DFT results

Formula & Space group & System & Theory & Remark & Highest Γ-point phonon frequency [1/cm] & expt. \\
\hline
NaCl-type tin monoselenide & - & +1.5% uniaxial deformation along [001] & DFT (PBEsol) & without LO-TO splitting & 37 & - \\
NiSi (nickel monosilicide) & P4/mmm & - & DFT (PBEsol) & without LO-TO splitting & 271 & NiSi (Pnma): highest zone-centre phonon = 398 cm⁻¹ (film, Raman scattering at room temperature) \\